Measurements on unstrained Pt3In (Cu3Au type, Pm-3m) find a band gap of 0 eV (a metal, no gap). L12 Pt3In (+1.6% (111) biaxial strain, out-of-plane dimension fixed) was studied in r2SCAN+D3(BJ), where its calculated E_gap equals 0.00 eV.
Within DD-r2SCANH, Cs2NaAsBr2Cl4 [I4/mmm] is found to have a calculated E_gap of 4.76 eV.
Within hybrid DFT (HSE06), Rh3NiGa2 [P2/m] (at the lattice parameters of Rh3PtGa2) is found to have a calculated E_gap of 0.00 eV.
Ca2Cu3Sb [R-3m] was studied in hybrid DFT (HSE06), where its calculated E_gap equals 0.00 eV.
ordered Hg0.6Mg0.4Se [R3m] was studied in hybrid DFT (HSE06), where its calculated E_gap equals 0.61 eV.
Experiment gives unstrained InN (P63mc) a band gap of 0.7 eV (300 K, direct). Within hybrid DFT (HSE06), rock-salt indium nitride [Fm-3m] (-1% strain applied along the [111] axis) is found to have a calculated E_gap of 1.07 eV.
Within DFT (LDA), sodium tetrachloromercurate [Cmmm] is found to have a calculated E_gap of 2.23 eV.
Measurements on CuInS2 (I-42d) find a band gap of 1.55 eV (chalcopyrite, single crystal, 4.2 K, photoluminescence). chalcopyrite copper indium sulfide was studied in r2SCAN+D3(BJ), where its calculated E_gap equals 0.43 eV.
Within hybrid DFT (HSE06), LiSr2O6I [R-3] is found to have a calculated E_gap of 4.53 eV.
Within rSCAN, IrAl [P3m1] (at the lattice parameters of NiAl) is found to have a calculated E_gap of 0.00 eV.
Within LDA (VWN), Na2LaBiSe2S2 [P2/m] is found to have a calculated E_gap of 1.52 eV.
ordered Cd0.8Mg0.2S0.8Se0.2 [R3m] (+1.6% (11-20) biaxial strain) was studied in r2SCAN+D3(BJ), where its calculated E_gap equals 1.23 eV.
Within SCAN, Mn4C5 [I4/m] is found to have a calculated E_gap of 0.00 eV.
Within hybrid DFT (HSE06), B2Al3N3P2 [R3m] is found to have a calculated E_gap of 0.00 eV.
Within hybrid DFT (HSE06), Ga3AlPN3 [Pm] (-0.8% strain applied along the [100] axis) is found to have a calculated E_gap of 0.79 eV.
Within DFT (r2SCAN), ordered Sn0.5Si0.5O2 [I-4] (under an applied pressure of 2.5 GPa) is found to have a calculated E_gap of 3.89 eV.
Measurements on KLaS2 (R-3m) find a band gap of 3.82 eV (doped, band edge in photoluminescence excitation). Within DD-RSH-CAM+SOC, KLaS2 [R-3m] (-1.5% uniaxial strain along [1-100]) is found to have a calculated E_gap of 4.12 eV.
When TaPt (phase not stated) is measured, the band gap is 0 eV (a metal, no gap). Within HSE12s, TaPt [P4/mmm] is found to have a calculated E_gap of 0.00 eV.
Within GW (G0W0@r2SCAN), K2FBr [R-3m] is found to have a calculated E_gap of 7.12 eV.
Within HSE06+D3(BJ), copper(I) dicyanamide [Cmcm] is found to have a calculated E_gap of 3.77 eV.
lutetium niobate [P4/nbm] was studied in DFT (PBEsol), where its calculated E_gap equals 3.48 eV.
stannite Cu2CdSiTe4 (+0.5% (001) biaxial strain) was studied in GLLB-SC, where its calculated E_gap equals 1.12 eV.
SnSi2O6 [Ima2] was studied in DFT (r2SCAN), where its calculated E_gap equals 3.99 eV.
Within AM05, SrYAgS2Se [Cmcm] is found to have a calculated E_gap of 1.54 eV.
Within evGW0@PBEsol, Na3Ag3Sb2 [R-3m] is found to have a calculated E_gap of 0.59 eV.
HfTa2N [P4/nmm] (under an applied pressure of 6 GPa) was studied in DFT (r2SCAN), where its calculated E_gap equals 0.00 eV.
Within evGW@r2SCAN, NBrCl [P-1] is found to have a calculated E_gap of 5.50 eV.
Within revM06, Fr2NbSeBr5 [I4mm] is found to have a calculated E_gap of 4.11 eV.
Within DFT (r2SCAN), Ag3VO4 [Imm2] (remark: doubtful: the gap is so narrow that the bands may be crossed or inverted) is found to have a calculated E_gap of 0.07 eV.
Within SOGGA, IrRuCu2Al4 [P3m1] is found to have a calculated E_gap of 0.00 eV.
Li6AsP [P-6m2] was studied in hybrid DFT (HSE06), where its calculated E_gap equals 1.19 eV.
Within r2SCAN+rVV10, Ni4PdPt3 [I4/mmm] is found to have a calculated E_gap of 0.00 eV.